Simulation summary

- orthorhombic NbAl in Cmmm, #65: r2SCAN volume per atom 16.8 Å^3/atom
- orthorhombic ordered Ge₀.₅Si₀.₅O₂ in Cmmm, #65, -1% biaxial strain in the (001) plane: rigid-ion Morse (force field) volume per atom 8.8 Å^3/atom
- rhombohedral Li₁₆Sb₂N₈O in R3̄, #148, at 6 GPa: PBE volume per atom 9.2 Å^3/atom
- trigonal Ga₂AlN₃ in P3m1, #156: r2SCAN volume per atom 11.1 Å^3/atom
- monoclinic BiTaSe₄ in Cm, #8, -1% biaxial strain in the (100) plane: optB88-vdW volume per atom 27.1 Å^3/atom
- tetragonal SiO₂ in I4/mmm, #139, +1% biaxial strain in the (001) plane: MACE-MPA-0 (machine-learned potential) volume per atom 18.0 Å^3/atom; vs lab value: unstrained SiO2 (P3221): volume = 12.58 Å³/atom (298 K, diffraction)
- orthorhombic W₂Mn₂CS in Pmn2₁, #31: PBE (remark: doubtful) volume per atom 11.6 Å^3/atom
- 2H-AlP, +1% uniaxial strain along [1-100]: PBE volume per atom 21.0 Å^3/atom
- monoclinic ordered PdNiGe₀.₅Si₁.₅ in Pm, #6, -1.5% biaxial strain in the (001) plane: WC volume per atom 13.6 Å^3/atom
- monoclinic ordered MgSi₀.₅Ge₀.₅O₃ in Cm, #8: rigid-ion Morse (force field) volume per atom 9.9 Å^3/atom
- rhombohedral ordered PbTe₀.₅S₀.₅ in R3̄m, #166, +3% biaxial strain in the (0001) plane: PBEsol volume per atom 29.9 Å^3/atom
- L12-ordered Fe₃Pt, -1% biaxial strain in the (001) plane: PBE volume per atom 13.0 Å^3/atom; vs lab value: unstrained Fe3Pt (Pm-3m): volume = 14.49 Å³/atom (diffraction)
- monoclinic TiSiN₂O in P2₁, #4: PBE volume per atom 14.4 Å^3/atom
- Ruddlesden-Popper Sr₂SnO₄ in I4/mmm, #139, +1% biaxial strain in the (100) plane: rigid-ion Morse (force field) volume per atom 15.2 Å^3/atom
- rutile-type PdF2 in P42/mnm: PET-OMat-S (machine-learned potential) volume per atom 14.4 Å^3/atom; vs lab value: volume = 13.64 Å³/atom (diffraction)
- In4NSb3 in P-4m2: PET-MAD-S 1.6 (machine-learned potential) volume per atom 28.9 Å^3/atom
- rhombohedral Ti₃TaCo₁₂ in R3̄m, #166: MACE-MPA-0 (machine-learned potential) volume per atom 11.8 Å^3/atom
- YSc4N5 in C2/m, -1% biaxial strain in the (001) plane: PET-OMat-S (machine-learned potential) volume per atom 12.0 Å^3/atom
- orthorhombic InGa₂N₃ in C222₁, #20: PBEsol volume per atom 12.6 Å^3/atom
- fcc Au: PBE volume per atom 18.2 Å^3/atom; vs lab value: volume = 16.88 Å³/atom (293 K, diffraction)
- hexagonal LuCo₃Ag₂ in P6/mmm, #191: PET-OMat-S (machine-learned potential) volume per atom 16.0 Å^3/atom
- tetragonal ordered Hf₀.₅Zr₀.₂₅Ti₀.₂₅O₂ in P4̄2m, #111, +2.4% biaxial strain in the (001) plane: PBEsol volume per atom 10.9 Å^3/atom
- tetragonal Hg₃S₂Se in I4̄m2, #119: PBE+D3(BJ) volume per atom 27.3 Å^3/atom
- BaCaCu2O4 in Amm2: MACE-MPA-0 (machine-learned potential) volume per atom 15.2 Å^3/atom
- trigonal ordered In₀.₂₅Ga₀.₇₅Se₀.₇₅S₀.₂₅ in P3m1, #156, +1% biaxial strain in the (0001) plane: r²SCAN+D3(BJ) volume per atom 25.2 Å^3/atom
- monoclinic RhCo₂ in C2/m, #12: MACE-MPA-0 (machine-learned potential) volume per atom 12.3 Å^3/atom
- trigonal ordered Sn₀.₂Si₀.₈C in P3m1, #156, at 1.5 GPa: PBE volume per atom 11.5 Å^3/atom
- rhombohedral ordered CdS₀.₄Se₀.₂Te₀.₄ in R3m, #160, +2% biaxial strain in the (0001) plane: Stillinger-Weber (force field) volume per atom 29.6 Å^3/atom
- monoclinic CoPt₃GeSi₃ in Pm, #6, -2% biaxial strain in the (010) plane: PBE volume per atom 14.5 Å^3/atom
- ZnCl2 in R-3m: rev-vdW-DF2 volume per atom 21.2 Å^3/atom; vs lab value: ZnCl2 (P21/c): volume = 25.10 Å³/atom (diffraction)
- tetragonal Mg₂SnPCl₃ in P4/mmm, #123: PBE volume per atom 23.8 Å^3/atom
- orthorhombic NbMo in Cmmm, #65: PBEsol volume per atom 16.2 Å^3/atom